Simulation summary

According to GGA-PBEsol, rutile MoO₂ has a unit-cell edge length a of 4.619 Å, a lattice parameter c of 3.158 Å, a mass per unit volume of 6.307 g/cm3 and a mean NN distance of 1.992 Å. When it is measured, a = 4.847, c = 2.814 Å (diffraction). When MoO2 (P21/c) is measured, the density is 6470 kg/m³ (298 K). According to r²SCAN, GaSc₂N₃ (Immm) (+1.2% biaxial strain in the (001) plane) has a unit-cell edge length a of 3.163 Å, a length of lattice vector b of 4.546 Å, a lattice parameter c of 9.228 Å, a mass per unit volume of 5.047 g/cm3, a mean NN distance of 2.185 Å and a minimum distance from Ga to its nearest neighbors of 2.170 Å. According to r²SCAN, SnNbZr (I4/mmm) has a unit-cell edge length a of 4.045 Å, a lattice parameter c of 15.57 Å, a mass per unit volume of 7.895 g/cm3, a mean NN distance of 2.898 Å, a minimum distance from Sn to its nearest neighbors of 2.917 Å and a longest Sn–neighbour distance in the first coordination sphere of 2.960 Å. According to r²SCAN, Al₂InP₃ (I-4m2) (at 8 GPa) has a unit-cell edge length a of 3.862 Å, a lattice parameter c of 16.38 Å, a mass per unit volume of 3.557 g/cm3, a mean NN distance of 2.339 Å, a minimum distance from P to its nearest neighbors of 2.312 Å and a longest P–neighbour distance in the first coordination sphere of 2.463 Å. At the HSE level, ordered In₀.₅Al₀.₅P₀.₅As₀.₅ (Cm) shows a unit-cell edge length a of 13.55 Å, a length of lattice vector b of 4.089 Å, a lattice parameter c of 7.083 Å, a mass per unit volume of 4.256 g/cm3, a mean NN distance of 2.439 Å and a conventional unit cell angle β of 99.99 °. According to r²SCAN, PbGe₂Te₃ (Cm) has a unit-cell edge length a of 7.492 Å, a length of lattice vector b of 13.01 Å, a lattice parameter c of 4.529 Å, a mass per unit volume of 6.535 g/cm3, a mean NN distance of 2.852 Å and a conventional unit cell angle β of 122.2 °. According to HSE, AlIrMnTa (F-43m) (-0.75% uniaxial strain along [111]) has a unit-cell edge length a of 6.063 Å, a mass per unit volume of 13.56 g/cm3, a mean NN distance of 2.607 Å, a minimum distance from Ir to its nearest neighbors of 2.609 Å, a longest Ir–neighbour distance in the first coordination sphere of 2.631 Å and a mean lateral strain ε_lat of 0.167 %. At the r²SCAN level, MoZrN (P4/nmm) shows a unit-cell edge length a of 3.217 Å, a lattice parameter c of 7.804 Å, a mass per unit volume of 8.273 g/cm3, a mean NN distance of 2.220 Å, a minimum distance from N to its nearest neighbors of 2.194 Å and a longest N–neighbour distance in the first coordination sphere of 2.281 Å.